Calculated properties

Ni3PO4F3 (space group R3) was studied in PBE+U, where its volume per atom equals 14.8 A^3/atom.
Within PBEsol+SOC, lead tin titanium oxide (Pb2SnTiO6) (space group Fm-3m) (at 3 GPa) is found to have a volume per atom of 12.5 A^3/atom.
Within PET-OMat-S (machine-learned potential), cobalt nickel silicide (Co4NiSi10) (space group R-3m) (-1.5% biaxial strain in the (10-10) plane) is found to have a volume per atom of 12.7 A^3/atom.
quartz (SiO2) (space group P3221) (+0.5% biaxial strain in the (0001) plane) was studied in Tersoff (force field), where its volume per atom equals 13.8 A^3/atom. In the lab, unstrained SiO2 (P3221) shows a volume of 12.56 Å³/atom (298 K, diffraction).
scandium indium nitride (Sc6InN7) (space group R-3m) (-2% uniaxial strain along [11-20]) was studied in GGA-PBEsol, where its volume per atom equals 11.3 A^3/atom.
tantalum zirconium nitride (TaZrN2) (space group P3m1) (at 6 GPa) was studied in GGA-PBE, where its volume per atom equals 13.8 A^3/atom.
barium titanium molybdenum oxide (Ba2TiMoO6) (space group Fm-3m) was studied in PET-OMat-S (machine-learned potential), where its volume per atom equals 13.6 A^3/atom.
ordered In0.2Al0.2Ga0.6Sb (space group Pm) (+2% uniaxial strain along [001]) was studied in GGA-PBEsol, where its volume per atom equals 30.3 A^3/atom.
Within LDA, tetragonal HfO2 is found to have a volume per atom of 10.5 A^3/atom. In the lab, HfO2 (P21/c) shows a volume of 11.53 Å³/atom (diffraction).
Within GGA-PBEsol, ordered Si0.5Ge0.5 (space group Pmma) is found to have a volume per atom of 21.4 A^3/atom.
Within PET-OMat-S (machine-learned potential), ordered PtNiGe0.5Si1.5 (space group P4mm) is found to have a volume per atom of 13.8 A^3/atom.
NiAs-type CoS (space group P63/mmc) was studied in GGA-PBEsol, where its volume per atom equals 11.9 A^3/atom. As measured, CoS (P63/mmc) has a volume of 12.66 Å³/atom (diffraction).
Within optB88-vdW, tantalum oxide (Ta2O5) (space group I4/mmm) (at 7.5 GPa) is found to have a volume per atom of 18.2 A^3/atom. When Ta2O5 (Pmmm) at ambient pressure is measured, the volume is 12.73 Å³/atom (diffraction).
MgZn3O4 (space group Pmm2) (+0.75% biaxial strain in the (001) plane) was studied in GGA-PBE, where its volume per atom equals 12.4 A^3/atom.
hafnium titanium molybdenum nitride (HfTiMoN3) (space group P3m1) was studied in PET-OMat-S (machine-learned potential), where its volume per atom equals 10.5 A^3/atom.
the Ag-In-Bi compound Ag3In3Bi2 (space group Pm) (+2% biaxial strain in the (001) plane) was studied in GGA-PBEsol, where its volume per atom equals 23.7 A^3/atom.
Sr4MgZr3O10 (space group I-4m2) was studied in GGA-PBEsol, where its volume per atom equals 16.9 A^3/atom.
GeO2 (space group Fm-3m) was studied in GGA-PBE, where its volume per atom equals 9.4 A^3/atom. As measured, GeO2 (P42/mnm) has a volume of 9.26 Å³/atom (diffraction).
the Sr-Hf compound SrHf7 (space group Pmm2) (+2.25% biaxial strain in the (001) plane) was studied in SevenNet-0 (machine-learned potential) (remark: doubtful: it relaxed to a cell whose proportions differ from the given one's by over 8%), where its volume per atom equals 25.0 A^3/atom.
ordered Hf0.5Zr0.5O2 (space group P-4m2) (+2% biaxial strain in the (001) plane) was studied in SevenNet-0+D3(BJ) (machine-learned potential), where its volume per atom equals 11.6 A^3/atom.
indium gallium aluminum arsenide (InGaAlAs3) (space group Cm) was studied in PET-MAD-S 1.6 (machine-learned potential), where its volume per atom equals 24.6 A^3/atom.
tungsten molybdenum silicide (WMo2Si6) (space group C222) (-0.8% uniaxial strain along [001]) was studied in GGA-PBE, where its volume per atom equals 13.5 A^3/atom.
Within MACE-MPA-0+D3(BJ) (machine-learned potential), indium aluminum nitride (In2AlN3) (space group P3m1) (-2% biaxial strain in the (0001) plane) is found to have a volume per atom of 13.5 A^3/atom.
hafnium vanadium oxide (HfV3O8) (space group P2/m) was studied in CHGNet 0.3.0 (machine-learned potential), where its volume per atom equals 10.9 A^3/atom.